DFT results

Task: estimate the r2SCAN meta-GGA result for rock-salt NaBr [Fm-3m] (-1% biaxial strain in the (110) plane).
Answer: reciprocal of the direction-averaged inverse hole effective mass 1.104 m0, strain energy E_s 0.784 meV/atom and mean in-plane stress (negative in compression) -0.444 GPa

Q: What does r2SCAN meta-GGA give for C1 N1 Na1 O1 [#160] (+1.5% biaxial strain in the (0001) plane)?
A: The a is 3.614 Å, the lattice parameter c is 14.97 Å, the volumetric mass density is 1.912 g/cm^3, the mean nearest-neighbour (NN) spacing is 1.507 Å, the minimum first-shell coordination distance d_min of N is 1.187 Å and the distance from nitrogen to the furthest atom in its first coordination sphere is 1.187 Å.
Measurements on unstrained C1 N1 Na1 O1 (F5_1 type, R3m) find a density of 1.937 g/cm³. Measurements on unstrained C1 N1 Na1 O1 (R3m) find a = 3.576, c = 15.1 Å.

Task: estimate the RPBE result for TiMoC [R3m].
Answer: ΔE_f -0.4 eV/atom

Q: What does DFT (PBEsol) give for zincblende cadmium telluride [#216]?
A: The G_H is 14.07 GPa, the Hill-averaged Young's modulus is 37.96 GPa, the elastic stiffness constant C11 is 53.22 GPa, the elastic stiffness constant C12 is 36.18 GPa and the elastic stiffness constant C44 is 19.69 GPa.
In the lab, it shows a shear modulus of 14.2 GPa, a Young's modulus of 36.52 GPa (cubic), a C11 of 53.5 GPa (300 K), a C12 of 36.5 GPa (zinc blende) and a C44 of 19.9 GPa (cubic, single crystal).

Q: What does DFT (PBEsol) give for Al1 Ga1 In1 P3 [#156] (remark: doubtful)?
A: The static k value is 12.

Task: estimate the DFT (PBEsol) result for marcasite-type RuAs2 [Pnnm].
Answer: a 5.432 Å, lattice constant b 6.171 Å, lattice parameter c 2.966 Å, volumetric mass density 8.381 g/cm^3, mean nearest-neighbour (NN) spacing 2.435 Å and minimum first-shell coordination distance d_min of Ru 2.435 Å
When it is measured, a = 5.428, b = 6.183, c = 2.969 Å (diffraction, on the paper's own axes) and the density is 8.364 g/cm³ (loellingite, 298 K).

Task: estimate the HSE06@PBE result for perovskite cesium cadmium fluoride (-1% biaxial strain in the (001) plane).
Answer: calculated E_g^dir 6.697 eV

Q: What does GW (G0W0 from PBE) give for β-lithium antimonide?
A: The calculated E_g^dir is 3.243 eV.
Experimentally, Li3Sb (Fm-3m) has a smallest direct gap of 3.1 eV (film, optical).

Q: What does PET-OMat-S (machine-learned potential) give for C1 Hf1 N1 Ta1 [#156]?
A: The cell volume per atom is 11 Å^3/atom.

Q: What does r2SCAN meta-GGA give for Ir1 Rh1 [#123]?
A: The N(E) within ~0.4 eV of E_F is 1.132 states/eV per atom and the enthalpy of mixing ΔH_mix with respect to pure Fm3̄m iridium and Fm3̄m rhodium is -16.39 meV/atom.

Q: What does r2SCAN meta-GGA give for Co6 Mo1 Ti1 [#187]?
A: The bulk modulus B is 266 GPa.

Task: estimate the DFT (PBEsol) result for Au1 Ba1 F1 S1 [#129].
Answer: calculated VBM–CBM gap 0.5 eV

Q: What does DFT (PBEsol) give for Al1 Pt3 [#140] (on the lattice of Pt3Ga)?
A: The mean nearest-neighbour (NN) spacing is 2.624 Å and the Al-site bond length averaged over the 12 nearest neighbours is 2.756 Å.

Q: What does CHGNet 0.3.0+D3(BJ) (machine-learned potential) give for LiI [Fm-3m]?
A: The cell volume per atom is 25 Å^3/atom.
In the lab, it shows a volume of 27.00 Å³/atom (diffraction).

Task: estimate the PET-OMat-S+D3(BJ) (machine-learned potential) result for 2H-tin(IV) sulfide (-1% biaxial strain in the (0001) plane).
Answer: cell volume per atom 22 Å^3/atom

Q: What does DFT (PBEsol) give for Al2 N1 P1 [#160]?
A: The G_H is 53.83 GPa, the Hill-averaged Young's modulus is 139.3 GPa, the elastic stiffness constant C11 is 180.3 GPa, the elastic stiffness constant C12 is 63.34 GPa, the elastic stiffness constant C13 is 68.59 GPa and the elastic stiffness constant C33 is 272.0 GPa.

Q: What does DFT-LDA give for marcasite iron(II) disulfide [#58] (at 5 GPa)?
A: The m_e* is 1.42 m0.

Q: What does HSE06 hybrid DFT give for Mg3 O4 Zn1 [#123] (-2.4% biaxial strain in the (001) plane, other dimensions held)?
A: The calculated E_g^dir is 5.730 eV.

Task: estimate the DFT (PBE) result for KTaO₃ (KTO) [#221] (-2.4% biaxial strain in the (001) plane).
Answer: m_e* 0.39 m0
As measured, unstrained KTaO3 (perovskite, Pm-3m) has an electron mass of 0.69 m_e.

Task: estimate the DFT (PBE) result for Ta2WIr [P4/mmm] (remark: doubtful).
Answer: avg. Fermi velocity v_F 4.320 10⁵ m/s

Q: What does DFT-LDA give for Cu1 Ir1 [#187]?
A: The bulk modulus B is 286 GPa.

Task: estimate the DFT (PBE) result for Ga3 Nb1 [#139] (+0.75% biaxial strain in the (001) plane).
Answer: calculated VBM–CBM gap 0.0 eV

Task: estimate the r2SCAN meta-GGA result for C1 Hf1 Zr1 [#160].
Answer: basal-plane resistivity due to electron-phonon scattering at 300 K 25.47 uOhm cm, phonon contribution to the c-axis resistivity at 300 K 47.32 uOhm cm, electron-phonon mass enhancement parameter λ 0.494 and electron mean free path (EMFP) at 300 K 5.317 nm

Task: estimate the DFT (PBE) result for AlB2-type ZrB2 [P6/mmm].
Answer: cell volume per atom 10 Å^3/atom
Measurements on ZrB2 (P6/mmm) find a volume of 10.18 Å³/atom (diffraction).

Q: What does SevenNet-0 (machine-learned potential) give for rutile-type iridium dioxide (-1.2% biaxial strain in the (001) plane)?
A: The cell volume per atom is 11 Å^3/atom.
In experiments on unstrained IrO2 (P42/mnm), the volume is 10.68 Å³/atom (diffraction).

Q: What does DFT (PBEsol) give for CaGaSiH [P3m1] (on the lattice of SrGaSiH)?
A: The mean nearest-neighbour (NN) spacing is 2.106 Å and the Ca-site bond length averaged over the 3 nearest neighbours is 2.424 Å.

Task: estimate the r2SCAN+SOC result for AgCuTi2 [P3m1] (on the lattice of AgCuAl2).
Answer: N(E) within ~0.2 eV of E_F 0.733 states/eV per atom and avg. Fermi velocity v_F 2.050 10⁵ m/s

Q: What does DFT-LDA give for WMoN [R3m]?
A: The ΔE_f is -0.5 eV/atom.

Task: estimate the rev-vdW-DF2 result for L12 ScPd₃ [#221].
Answer: min. optical phonon freq. at Γ (imag. as negative) 133.2 cm-1

Task: estimate the DFT-LDA result for La1 Os2 Si2 [#139] (on the lattice of LaCo2Si2).
Answer: N(E) within ~0.2 eV of E_F 0.526 states/eV per atom

Q: What does PET-OMat-S (machine-learned potential) give for 2H-aluminum nitride (at 2 GPa) (remark: without LO-TO splitting)?
A: The highest phonon wavenumber at q = 0 (without LO–TO splitting) is 712 cm-1.
When AlN (F-43m) is measured, the highest zone-centre phonon is 646 cm⁻¹ (film, infrared spectroscopic ellipsometry).

Q: What does r2SCAN meta-GGA give for RbLi3I4 [Pm-3m]?
A: The reciprocal of the direction-averaged inverse hole effective mass is 0.805 m0.